- CdB2O4 (I4/m), at the lattice parameters of MgB2O4: r2SCAN+D3(BJ) directionally averaged hole effective mass (harmonic mean) 1.383 m_0
- ZnSnP14 (zinc tin phosphide) (Pnma): HSE theoretical bandgap 1.90 eV [experiment: band gap = 1.6 eV]
- CaPdAgSi2 (calcium palladium silver silicide) (I-4m2): PBEsol+DMFT theoretical bandgap 0.00 eV
- MoWIr6Ge8 (molybdenum tungsten iridium germanide) (R3): revTPSS electronic density of states near the Fermi level (within about 0.4 eV) 0.476 states/eV per atom
- CrSb2 (Pnn2), +2% uniaxial strain along [100]: GGA-PBEsol a 6.065 angstrom, lattice constant b 6.757 angstrom, lattice parameter c 3.233 angstrom, calculated density 7.407 g/cm^3, average nearest-neighbour interatomic distance 2.665 angstrom, shortest bond length from Cr to its first coordination sphere 2.665 angstrom [experiment: unstrained CrSb2 (loellingite, Pnnm): density = 7.24 g/cm³]
- CdZn2O3 (cadmium zinc oxide) (P3m1), +2.25% (10-10) biaxial strain, out-of-plane dimension fixed: HSE theoretical minimum direct band gap 1.157 eV
- InBi2Se4 (indium bismuth selenide) (Pbam): MACE-MPA-0 (machine-learned potential) (remark: doubtful: it relaxed to a cell whose proportions differ from the given one's by over 8%) volume 29.2 A^3/atom
- In2Ga2STe5 (Cm), biaxial ε∥ = +1.5%, (100) plane: GGA-PBEsol theoretical bandgap 0.00 eV